{"formula": "Hf5Ge4", "sg": "Pnma, no. 62", "case": "at 300 K", "xc": "r2SCAN", "remark": "metallic, and in good metals electrons carry most of the heat; the lattice part leaves out scattering by electrons, so may be too high", "lattice thermal conductivity along the a axis within a single 100 nm grain [W/mK]": 2.5, "κL along b in a single 100 nm grain [W/mK]": 2.1, "intragranular κ_lat along the c axis (grain size 100 nm) [W/mK]": 2.1}
{"formula": "CuNi2P2O8", "sg": "P2_1/c, no. 14", "case": "at 300 K", "xc": "r2SCAN+U", "upper cut-off frequency enclosing 50% of the integrated spectral thermal conductivity κ(ω) [cm⁻¹]": 70, "upper cut-off frequency enclosing 90% of the integrated spectral thermal conductivity κ(ω) [cm⁻¹]": 162}
{"formula": "VTaMg2O6", "sg": "R3, no. 146", "case": "at 300 K", "xc": "r2SCAN+U", "median mean free path Λ of thermal energy carriers [nm]": 61, "κ-weighted median phonon speed [km/s]": 3.8, "median lifetime of the phonons responsible for heat conduction [ps]": 12}
{"formula": "Mg2SiSe4", "sg": "I-42m, no. 121", "case": "at 300 K", "xc": "r2SCAN+rVV10", "κL [W/mK]": 4.4, "isotopically pure κph [W/mK]": 4.5, "κph with boundary scattering for 100 nm grains [W/mK]": 2.8, "lattice contribution to the thermal diffusivity [mm²/s]": 3.1, "constant-volume heat capacity [MJ/(m³ K)]": 1.41, "heat-capacity-weighted anharmonic linewidth (% of frequency)": 1.2}
{"formula": "double perovskite MoNiSr2O6", "sg": "I4/m, no. 87", "xc": "HSE06", "electronic part of the relative permittivity (εel)": 4.73, "RI": 2.17, "birefringence": 0.003, "reflectance in the transparent region below the gap": 0.137, "αe [Å³ per formula unit]": 16.1}
{"formula": "melilite-type MgSr2Si2O7", "experiment": "highest zone-centre phonon = 1006 cm⁻¹ (powder, FT-IR absorption in KBr discs)", "xc": "r2SCAN", "remark": "without LO-TO splitting", "maximum zone-center phonon frequency (no LO-TO splitting) [cm⁻¹]": 1008}
{"formula": "ZrSr4N4", "sg": "P-1, no. 2", "case": "at 300 K", "xc": "r2SCAN", "median mean free path Λ of thermal energy carriers [nm]": 34, "κ-weighted median phonon speed [km/s]": 2.7, "median lifetime of the phonons responsible for heat conduction [ps]": 11}
{"formula": "AlCdSbSe", "sg": "R3m, no. 160", "xc": "r2SCAN+rVV10 and r2SCAN", "highest longitudinal piezoelectric constant e [C m⁻²]": 0.25, "largest longitudinal piezoelectric charge coefficient [pC/N]": 2.5, "maximum piezoelectric strain constant in shear [pC/N]": 2.4, "magnitude of the hydrostatic piezoelectric strain constant [pC/N]": 2.4, "highest longitudinal piezoelectric coefficient g [mV m/N]": 25.1, "highest thickness coupling coefficient k_t² [%]": 0.6}
{"formula": "MgCdTe2", "sg": "Cm", "case": "electrons", "xc": "r2SCAN + spin-orbit coupling", "maximum PF/τ at 900 K with a Seebeck coefficient of at least 100 μV/K in magnitude [×10¹⁰ W/(m K² s)]": 8.0}
{"formula": "Sc2TlF7", "sg": "Cmmm, no. 65", "xc": "r2SCAN", "remark": "without LO-TO splitting", "maximum zone-center phonon frequency (no LO-TO splitting) [cm⁻¹]": 526}
{"formula": "Ca4Mg4Fe3H22", "sg": "P-43m", "xc": "r2SCAN", "remark": "signs depend on the cell's orientation", "e14 coefficient [C m⁻²]": 0.19}
{"formula": "Ba4GeP4", "sg": "P-43n, no. 218", "case": "at 600 K", "xc": "r2SCAN+rVV10", "median mean free path Λ of thermal energy carriers [nm]": 51, "κ-weighted median phonon speed [km/s]": 2.1, "median lifetime of the phonons responsible for heat conduction [ps]": 22}
{"formula": "C4H5AgN2", "sg": "P2_1/c, no. 14", "case": "conduction electrons", "xc": "r2SCAN + spin-orbit coupling", "Seebeck coefficient at 600 K and a carrier concentration of 1e+18 cm⁻³ [μV/K]": -755, "Seebeck coefficient at 600 K and a carrier concentration of 1e+19 cm⁻³ [μV/K]": -557, "Seebeck coefficient at 600 K and a carrier concentration of 1e+20 cm⁻³ [μV/K]": -359, "Seebeck coefficient at 600 K and a carrier concentration of 1e+21 cm⁻³ [μV/K]": -161}
{"formula": "C6H12CaO14P2", "sg": "P-1, no. 2", "case": "conduction electrons", "xc": "HSE06 + spin-orbit coupling", "Seebeck coefficient at 300 K and a carrier concentration of 1e+18 cm⁻³ [μV/K]": -652, "Seebeck coefficient at 300 K and a carrier concentration of 1e+19 cm⁻³ [μV/K]": -453, "Seebeck coefficient at 300 K and a carrier concentration of 1e+20 cm⁻³ [μV/K]": -255, "Seebeck coefficient at 300 K and a carrier concentration of 1e+21 cm⁻³ [μV/K]": -69}
{"formula": "Ti3O5F", "sg": "P-1", "xc": "r2SCAN+U and HSE06", "frequency of the most intense IR-active phonon [cm⁻¹]": 223, "highest infrared intensity among the vibrational modes [km/mol]": 2187, "infrared intensity sum [km/mol]": 15012, "ωLO,max [cm⁻¹]": 846}
{"formula": "Zr4YLa3O14", "sg": "R-3m, no. 166", "case": "hole transport", "xc": "r2SCAN + spin-orbit coupling", "Seebeck coefficient at 900 K and a carrier concentration of 1e+18 cm⁻³ [μV/K]": 820, "Seebeck coefficient at 900 K and a carrier concentration of 1e+19 cm⁻³ [μV/K]": 622, "Seebeck coefficient at 900 K and a carrier concentration of 1e+20 cm⁻³ [μV/K]": 423, "Seebeck coefficient at 900 K and a carrier concentration of 1e+21 cm⁻³ [μV/K]": 224}